Simulation summary

* tetragonal FeCoAl₂ (#123), neutral Co-on-Al antisite, biaxially strained by +2.25% in the (001) plane, supercell of 32 atoms, pure-element chemical potentials: PET-OMat-S (machine-learned potential) formation energy 1.3 eV
* orthorhombic Mg₅Zr₃Ta (#44): r²SCAN+rVV10 (remark: doubtful: it includes the strain energy of another functional's geometry) energy of mixing from Mg5Zr4 and Mg5Ta4 in the I4/mmm structure 17.93 meV/atom
* InGaAsSb (P2221), Bi substituting for Sb, 1 in 8: DFT (LDA) (remark: doubtful: it includes the strain energy of another functional's geometry) substitution energy 0.4 eV
* orthorhombic Al₄N₃P (#36), neutral N-site vacancy (site 2 of 2), supercell of 48 atoms: DFT-PBEsol net spin moment of the cell 1 μB, largest spin moment on one atom 0.050 μB
* VNi3 (P63/mmc), (0001) surface, 8.2 Å film: HISS (remark: doubtful: it includes the strain energy of another functional's geometry) surface energy 2.3 J/m²
* Sc2GeSe4 (R3m), neutral Sc vacancy (site 1 of 2), 28-atom cell, from the pure elements: r²SCAN+D3(BJ)-ATM (remark: doubtful: it includes the strain energy of another functional's geometry) formation energy 6.2 eV
* LaZn3Al (I4mm), (100) surface, 8.6 Å film: DFT-r2SCAN density of states within about 0.2 eV of the Fermi level 0.524 states/eV per atom
* hexagonal Mg₁₅Bi (#187), Mn on the Mg site (site 2 of 5), 1 out of 30: DFT-HSE06 density of states within about 0.4 eV of the Fermi level 0.363 states/eV per atom, spin polarisation near the Fermi level -3.30 %, net spin moment of the cell 4.11 μB, largest spin moment on one atom 4.384 μB
* orthorhombic ZrCu₄Al₈ (#71), neutral Cu-site vacancy, supercell of 26 atoms: DFT-HSE06 density of states within about 0.4 eV of the Fermi level 0.277 states/eV per atom
* KTaO3 (C2/c), (010) surface, 10.6 Å film: HISS theoretical smallest direct gap 5.542 eV [experiment: bulk KTaO3 (Pm-3m): smallest direct gap = 4.15 eV (295 K, spectroscopic ellipsometry)]
* monoclinic Zr₂TiSnS₈ (#10), As on the S site (site 2 of 4), 1 out of 16: r²SCAN+D3(BJ) lattice constant a 6.311 Å, lattice constant b 3.602 Å, lattice constant c 11.50 Å, mean distance from the doped site to its 3 nearest neighbours 2.698 Å, change in volume per atom -0.933 %
* W2TiVO8 (P2/m): OFR2 (remark: not the ground state) density of states within about 0.4 eV of the Fermi level 0.439 states/eV per atom, spin polarisation near the Fermi level 27.85 %, largest spin moment on one atom 1.890 μB
* tetragonal BaGeAs₂(110) surface (#122), film 7.9 angstroms in thickness: DFT (LDA) (remark: doubtful: it includes the strain energy of another functional's geometry) surface energy 0.6 J/m²
* tetragonal UFe₈Al₄ (#139), Co on the Fe site (site 2 of 2), x_Co = 12.5%: PBEsol+SOC (remark: doubtful) density of states within about 0.4 eV of the Fermi level 1.098 states/eV per atom, largest spin moment on one atom 1.773 μB, largest orbital moment on one atom, in size 0.977 μB
* Mg2Hf3ZrIn2 (Fmmm): r²SCAN+SOC density of states within about 0.4 eV of the Fermi level 0.761 states/eV per atom
* rhombohedral Cu₂MoCl₆ (#148), two-dimensional crystal, N = 2 layers: rev-vdW-DF2 net magnetic moment 0.2 μB per atom